chalcopyrite GeMnP2, geometry: r2SCAN | r2SCAN0 | computed band gap 2.69 eV
chalcopyrite MgP2Si, geometry: r2SCAN | r2SCANh | computed band gap 2.09 eV [lab value: band gap = 2.34 eV (chalcopyrite, UV-vis-NIR transmittance)]
SSeZr (P3m1), geometry: r2SCAN-rVV10 | HSE06 | computed band gap 1.32 eV [lab value: SSeZr (alloy, P-3m1): band gap = 1.32 eV (optical absorption)]
AsSe3Tl3 (R3m), geometry: r2SCAN-rVV10 | r2SCAN+rVV10's gap plus its shift to 300 K, by r2SCAN's harmonic phonons, and in part a learned potential's expansion of a structure that it relaxed and DFT didn't | computed band gap 0.90 eV [lab value: band gap = 1.3 eV]